DFT results

1. tin ditelluride (Fd-3m, #227), ε_biax = +3% in the (001) plane: PBE+D3(BJ) (remark: doubtful) ΔE vs. the undeformed cell 4.823 meV atom⁻¹
2. AlB2Fe2 (Cmmm, #65), ε_biax = -0.8% in the (001) plane: PBE magnetization M 0.54 μB per atom; vs experimental value: unstrained AlB2Fe2 (Cmmm): saturation moment per atom = 0.48 μB (2 K, saturation magnetisation)
3. In2SeS, sheet, +4% uniaxial strain in its plane, at right angles to a shortest lattice vector: r2SCAN (remark: without LO-TO splitting) highest-frequency Γ mode without LO–TO splitting 284 cm-1
4. N8Pb3Si3 (R3, #146), in the unit cell of Ge3Si3N8: HSE06@PBE calculated E_g (direct) 2.584 eV
5. AgCl2Li (Pmn21, #31): r2SCAN calculated E_g (direct) 2.874 eV
6. W4GaAlC2 (P-6m2), -1% uniaxial strain along [0001]: SCAN calculated electronic band gap 0.00 eV
7. BiMg2N4Sb (I-4m2, #119): SCAN calculated electronic band gap 0.00 eV
8. Hf2O8SiSn (Cmm2, #35): PBE CBM effective mass 0.44 m₀
9. Cu3Ni2 (C2/m, #12), ε_biax = -1.5% in the (001) plane: LDA volume per atom 10.4 Å³ per atom
10. C9Ge5SiSn3 (P31m, #157), ε_biax = -1% in the (0001) plane: PBEsol CBM effective mass 0.32 m₀
11. CoMnNiW (Fmmm, #69): LDA DOS(E_F) 1.365 states/eV per atom
12. Al4Sb3P (P-43m): r2SCAN (remark: doubtful: it includes the strain energy of another functional's geometry) formation energy per atom -0.33 eV per atom